Simulation summary

compound, symmetry, system, functional, remark, result, experimental value
Ge3Sn2SiN8, Pm, -, DFT-PBE, -, mean electron mass 0.21 m_e, -
Ti5C2N3, C2/m, "(100) surface plane, d_slab = 10.1 Å", optB88-vdW, doubtful: it includes the strain energy of another functional's geometry, surface energy 2.21 J/m2, -
TiHfCN, R3m, "neutral missing C atom (next to 6 Ti), 32-atom supercell, referenced to the pure elements", DFT-PBEsol, -, defect formation energy 0.99 eV, -
Ti2ZrVGe2Si6, C222, -, PET-OMat-S (machine-learned potential), -, bulk modulus 135 GPa, -
LuTaO4, P2/c, -, HSE06@PBE, -, calculated widest gap near the Fermi level 6.319 eV; calculated gap between filled and empty levels 6.319 eV, -
Zn4S3Te, Amm2, -, DFT-PBEsol, -, volume 21.3 Å³/atom, -
In3GaSe4, Pm, -, PBE+D3(BJ), -, energy of formation -0.48 eV/atom, -
LiYAlSi2, Imm2, "neutral missing Al atom, calculated in a cell of 35 atoms", DFT-PBE, -, mean outward shift of the defect site's first shell of neighbours -0.062 Å; largest shift of a host atom 0.087 Å, -
ilmenite TiFeO3, R-3, "(10-11) surface, 8.3 Å film", HSEsol, -, largest spin moment on one atom 3.410 μB, -
C, R-3m, "sheet, thickness of 5 layers", DFT (r2SCAN), -, work function 4.35 eV, "C (single-layer graphene, P63/mmc): work function = 4.57 eV (monolayer)"
Sb2OTe2, C2/m, "sheet, 1 layer", PBEsol+D3(BJ), -, hole mass (harmonic mean over directions) 0.506 m_e, -
Y2GeSiO7, Cm, -, optB86b-vdW, doubtful: it includes the strain energy of another functional's geometry, energy of formation -3.10 eV/atom, -
PtSeTe, P3m1, "Sb atom occupying a Te lattice site, 1 in every 9 substituted", PET-MAD-S 1.6 (machine-learned potential), doubtful: it relaxed to a cell whose proportions differ from the given one's by over 8%, substitution energy -0.02 eV, -
KTl2Li3I3Br3, Cm, -, PET-MAD-S 1.6 (machine-learned potential), -, transverse speed of sound in a polycrystal 1.276 km/s; elastic Debye temperature 135.3 K, -
CdHgZnS3, P3m1, -, Stillinger-Weber (force field), -, elastic constant C44 29.32 GPa; Poisson's ratio (Hill average) 0.311; longitudinal speed of sound in a polycrystal 4.650 km/s; transverse speed of sound in a polycrystal 2.437 km/s; elastic Debye temperature 284.9 K, -
Na2SeO4, Fddd, "neutral Se self-interstitial, calculated in a cell of 28 atoms", HSEsol, -, calculated widest gap near the Fermi level 3.704 eV; calculated gap between filled and empty levels 3.704 eV, -